{"formula": "Al3B5N8", "sg": "P3m1", "xc": "PBE+D4", "density of states within about 0.4 eV of the Fermi level [states/eV per atom]": 0.176}
{"formula": "InB2As3", "sg": "#164", "xc": "r2SCAN+rVV10", "density of states within about 0.4 eV of the Fermi level [states/eV per atom]": 0.345}
{"formula": "SiSn3Se8", "sg": "#65", "case": "at 1 GPa", "xc": "rVV10", "remark": "doubtful", "density of states within about 0.4 eV of the Fermi level [states/eV per atom]": 0.447}
{"formula": "MoPt2Si3", "sg": "#26", "case": "-0.5% uniaxial strain along [001]", "xc": "DFT-PBE", "density of states within about 0.4 eV of the Fermi level [states/eV per atom]": 0.203}
{"formula": "TaMoN2", "sg": "P-6", "xc": "PW91", "density of states within about 0.4 eV of the Fermi level [states/eV per atom]": 0.524}
{"formula": "Pd2Te2SeS", "sg": "#156", "case": "P3m1 order with 38% unlike pairs", "xc": "DFT-PBE", "density of states within about 0.4 eV of the Fermi level [states/eV per atom]": 0.456}
{"formula": "Ta2NbCN2", "sg": "Imm2", "case": "-1% biaxial strain in the (001) plane", "xc": "vdW-DF-C09", "density of states within about 0.4 eV of the Fermi level [states/eV per atom]": 0.237}
{"formula": "Ta3Nb4P7", "sg": "C2/m", "xc": "DFT-PBEsol", "density of states within about 0.4 eV of the Fermi level [states/eV per atom]": 0.437}
{"formula": "Pb3HfNb2O9", "sg": "Cmmm", "xc": "DFT-PBEsol", "density of states within about 0.4 eV of the Fermi level [states/eV per atom]": 0.317}
{"formula": "Zr2WVO8", "sg": "#65", "xc": "r2SCAN+rVV10", "density of states within about 0.4 eV of the Fermi level [states/eV per atom]": 0.295, "spin polarisation near the Fermi level [%]": 71.11, "largest spin moment on one atom [μB]": 1.910}
{"formula": "ZrTa3Nb4N8", "sg": "P3m1", "case": "-0.75% biaxial strain in the (0001) plane", "xc": "WC", "density of states within about 0.4 eV of the Fermi level [states/eV per atom]": 0.232}
{"formula": "Hf2ZrC3", "sg": "Cmcm", "case": "-2.4% biaxial strain in the (001) plane", "xc": "DFT-PBE", "density of states within about 0.4 eV of the Fermi level [states/eV per atom]": 0.139, "energy relative to the unstrained cell [meV/atom]": 28.67, "mean in-plane stress, positive in tension [GPa]": -15.57}
{"formula": "RuPtIr2Si8", "sg": "#10", "case": "at 2.5 GPa", "xc": "revTPSS", "density of states within about 0.4 eV of the Fermi level [states/eV per atom]": 0.351}
{"formula": "Li2FeTe2", "sg": "#115", "case": "spins alternating (110) planes", "xc": "DFT-PBE", "remark": "doubtful", "density of states within about 0.4 eV of the Fermi level [states/eV per atom]": 0.573}
{"formula": "Sr3Mn2O5Br2", "sg": "I4/mmm", "xc": "DFT (LDA)", "density of states within about 0.4 eV of the Fermi level [states/eV per atom]": 0.190, "spin polarisation near the Fermi level [%]": 25.78, "largest spin moment on one atom [μB]": 3.075}
{"formula": "Y2Ni8GaAl", "sg": "Cmmm", "case": "+1% biaxial strain in the (010) plane, other dimensions held", "xc": "DFT (LDA)", "density of states within about 0.4 eV of the Fermi level [states/eV per atom]": 0.671}
{"formula": "Hg2GeSe4", "sg": "#39", "xc": "DFT-PBE", "density of states within about 0.4 eV of the Fermi level [states/eV per atom]": 0.101}
{"formula": "Ru2CoNiSi8", "sg": "#8", "case": "-3% uniaxial strain along [001]", "xc": "DFT-PBEsol", "density of states within about 0.4 eV of the Fermi level [states/eV per atom]": 0.305, "energy relative to the unstrained cell [meV/atom]": 7.251, "uniaxial stress, positive in tension [GPa]": -5.599}
{"formula": "CuZnW2O8", "sg": "#3", "xc": "DFT-PBE", "remark": "doubtful", "density of states within about 0.4 eV of the Fermi level [states/eV per atom]": 0.335}
{"formula": "Fe2Mo", "sg": "P63/mmc", "case": "+1% biaxial strain in the (10-10) plane", "xc": "DFT-PBEsol", "remark": "doubtful", "density of states within about 0.4 eV of the Fermi level [states/eV per atom]": 1.219, "spin polarisation near the Fermi level [%]": 9.60, "largest spin moment on one atom [μB]": 1.111, "energy relative to the unstrained cell [meV/atom]": 3.345, "mean in-plane stress, positive in tension [GPa]": 4.811}
{"formula": "Ru2CoPtSi8", "sg": "#99", "xc": "RPBE", "density of states within about 0.4 eV of the Fermi level [states/eV per atom]": 0.424}
{"formula": "WMoGe2Si2", "sg": "#8", "xc": "DFT-r2SCAN", "density of states within about 0.4 eV of the Fermi level [states/eV per atom]": 0.136}
{"formula": "ZrTi4Nb3N8", "sg": "#160", "case": "at 10 GPa", "xc": "optB88-vdW", "density of states within about 0.4 eV of the Fermi level [states/eV per atom]": 0.379}
{"formula": "CuMnSb", "sg": "#119", "xc": "vdW-DF-cx", "density of states within about 0.4 eV of the Fermi level [states/eV per atom]": 0.375, "largest spin moment on one atom [μB]": 3.891, "expt.": "CuMnSb (cubic half-Heusler, F-43m): ordered moment = 3.95 μB (for Mn)"}